{"compound": "InGa3Sb4", "space_group": "P-4m2", "measured": "Ga0.75In0.25Sb (alloy, F-43m): band gap 0.5 eV (polycrystal, 300 K, electrical and optical)", "method": "GGA-PBEsol", "calculated band gap [eV]": 0.0}
{"compound": "ordered Si2.5Ge0.5Sb4", "space_group": "Pm", "system": "uniaxially strained by +3% along [100]", "method": "GGA-PBEsol", "calculated band gap [eV]": 0.0}
{"compound": "Cu15Al4", "space_group": "P4/mmm", "method": "DFT-LDA", "calculated band gap [eV]": 0.0}
{"compound": "Ag2PtZn", "space_group": "P4/mmm", "method": "GGA-PBE", "calculated band gap [eV]": 0.0}
{"compound": "Th2N2S", "space_group": "I4/mmm", "method": "HSE03", "calculated band gap [eV]": 2.6}
{"compound": "strontium titanate", "space_group": "Pm", "system": "in the unit cell of BaTiO3", "measured": "unstrained SrTiO3 (Pm-3m): band gap 3.2 eV (bulk)", "method": "HSEsol", "calculated band gap [eV]": 3.4}
{"compound": "zinc blende ZnS", "space_group": "F-43m", "system": "+2% (001) biaxial strain", "measured": "unstrained ZnS (F-43m): band gap 3.7 eV (295 K, optical transmission)", "method": "PBE0@PBE", "calculated band gap [eV]": 4.1}
{"compound": "Sc8AlInN10", "space_group": "P4/m", "system": "+4.5% shear strain between [110] and [001]", "method": "GGA-PBEsol", "calculated band gap [eV]": 0.4}